Computed values

La4PTe3 in Cmmm / DFT (r2SCAN) / density: 6.154 g/cm³ / mean distance to the nearest neighbour: 3.095 Å / lattice constant a: 9.151 Å / lattice constant b: 12.80 Å / lattice constant c: 4.467 Å / mean distance from the P site to its 6 nearest neighbours: 3.001 Å
Ti$_2$Co$_4$CuNi in P4/mmm, No. 123, under 10 GPa / DFT (r2SCAN) (remark: doubtful) / theoretical band gap: 0.00 eV
MnCo$_2$Sn in Fm$\bar{3}$m, No. 225, +0.5% biaxial strain parallel to (111) / PBEsol+DMFT / largest lasting moment of a d shell in the paramagnet: 3.527 μB / largest instantaneous moment of a d shell: 3.681 μB
Pb$_2$ZnSnTe$_4$ in P4/mmm, No. 123, under 1.5 GPa / SOGGA / theoretical band gap: 0.00 eV
WMo$_2$Pt in Amm2, No. 38 / DFT (r2SCAN) / theoretical band gap: 0.00 eV
Pb$_4$Sn$_2$S$_3$Se$_3$ in Cm, No. 8, -1.5% biaxial strain parallel to (100), zero out-of-plane strain / hybrid DFT (HSE06) / theoretical band gap: 0.41 eV
Ti3CoS6 in R3, R3 order with 55% unlike pairs / PET-OMat-S (machine-learned potential) / formation energy: -1.13 eV per atom
RhCo$_2$Ni in Pmm2, No. 25, +1.5% biaxial strain parallel to (001), zero out-of-plane strain / DFT (PBEsol) / density of states within about 0.2 eV of the Fermi level: 1.024 states/eV per atom / mean Fermi velocity: 2.814 10⁵ m/s / spin polarisation near the Fermi level: -39.60 % / largest spin moment on one atom: 1.803 μB / magnetocrystalline anisotropy (positive for an easy axis): -0.010 meV/atom / magnetocrystalline anisotropy per volume (positive for an easy axis): -0.137 MJ/m³
InGa$_6$As$_5$Bi$_2$ in Imm2, No. 44, +0.75% biaxial strain parallel to (001) / DFT (PBEsol) / density of states within about 0.4 eV of the Fermi level: 0.099 states/eV per atom / energy relative to the unstrained cell: 0.631 meV/atom / mean in-plane stress, positive in tension: 0.573 GPa
L12 ScIr$_3$ in Pm$\bar{3}$m, No. 221 / hybrid DFT (HSE06) / elastic constant C44: 197.5 GPa / Poisson's ratio (Hill average): 0.270 / longitudinal speed of sound in a polycrystal: 5.193 km/s / transverse speed of sound in a polycrystal: 2.913 km/s / elastic Debye temperature: 392.3 K
Fe$_9$Co$_2$Pt in P4/mmm, No. 123 / DFT-LDA / lowest optical phonon at the zone centre (negative if imaginary): 118.2 cm⁻¹
C$_{12}$H$_{14}$N$_4$O$_6$Zn in P$\bar{1}$, No. 2, under 1 GPa / rVV10 / volume: 8.9 Å³ per atom; vs experiment: C12H14N4O6Zn (P-1) at ambient pressure: volume = 10.34 Å³/atom (273 K, diffraction)
Hf$_3$Zr$_2$VN$_6$ in P3m1, No. 156, +2% biaxial strain parallel to (0001) / DFT (r2SCAN) / lattice constant a: 3.167 Å / lattice constant c: 16.07 Å / density: 10.15 g/cm³ / mean distance to the nearest neighbour: 2.256 Å / shortest distance from Hf to its first shell of neighbours: 2.265 Å / longest distance from Hf to its first shell of neighbours: 2.279 Å
PbHgSe$_2$ in P3m1, No. 156 / r²SCAN-L / theoretical band gap: 0.70 eV
RuCo$_2$Ni in Cm, No. 8, under 16 GPa / DFT (PBEsol) / magnetic moment: 0.53 μB per atom
LaAsO$_4$ in I4$_1$/amd, No. 141, at the lattice parameters of LaVO$_4$ / DFT (PBEsol) / electron effective mass: 0.54 electron masses
W$_3$CAs in Cmcm, No. 63 / DFT (PBEsol) / volume: 13.5 Å³ per atom
NbMoCr3C2 in Cm, -2% uniaxial strain along [001] / DFT (PBEsol) / volume: 10.5 Å³ per atom
B$_3$AlN$_4$ in Amm2, No. 38 / DFT (PBEsol) / lowest optical phonon at the zone centre (negative if imaginary): 309.1 cm⁻¹
MgHg$_5$S$_2$Te$_4$ in P3m1, No. 156 / DFT (r2SCAN) / shear modulus (Hill average): 13.26 GPa / Young's modulus (Hill average): 36.08 GPa / elastic constant C11: 65.61 GPa / elastic constant C12: 33.59 GPa / elastic constant C13: 29.14 GPa / elastic constant C33: 71.55 GPa
BaCaAl4O8 in Pm, -0.75% biaxial strain in the (100) plane / DFT (r2SCAN) / volume: 11.2 Å³ per atom
NiPtIr$_{12}$ in P$\bar{1}$, No. 2 / PET-OMat-S (machine-learned potential) / lowest optical phonon at the zone centre (negative if imaginary): 87.94 cm⁻¹
CdAs$_2$ in I4$_1$22, No. 98, -1% biaxial strain parallel to (110) / r²SCAN+D3(BJ) / theoretical band gap: 0.66 eV; vs experiment: unstrained CdAs2 (I4122): band gap = 1.0 eV (298 K)
BaAu$_4$Sn in F$\bar{4}$3m, No. 216 / DFT (PBEsol) / formation energy: -0.38 eV per atom
LuRu$_2$BP in Cmcm, No. 63 / MACE-MPA-0 (machine-learned potential) (remark: without LO-TO splitting) / highest zone-center phonon: 852 cm⁻¹
LaIr2 in Fd-3m / DFT (PBEsol) / Poisson's ratio (Hill average): 0.333 / longitudinal speed of sound in a polycrystal: 4.330 km/s / transverse speed of sound in a polycrystal: 2.167 km/s / elastic Debye temperature: 273.2 K
In$_2$B$_2$PAs$_3$ in Cm, No. 8, +1.5% biaxial strain parallel to (010), zero out-of-plane strain / DFT (PBEsol) / energy relative to the unstrained cell: 5.549 meV/atom / mean in-plane stress, positive in tension: 3.036 GPa
Pb3STe2 in Immm / DFT (PBEsol) / volume: 30.8 Å³ per atom
AuPd$_4$ in I4/mmm, No. 139 / EAM (force field) / bulk modulus: 186 GPa
YInCl$_6$ in C2/m, No. 12 / rev-vdW-DF2 / electron effective mass: 0.85 electron masses
Ta3W2Mo3 in Pmmm / DFT (r2SCAN) / theoretical band gap: 0.00 eV
AgRu7 in Fm-3m / N12 / volume: 13.8 Å³ per atom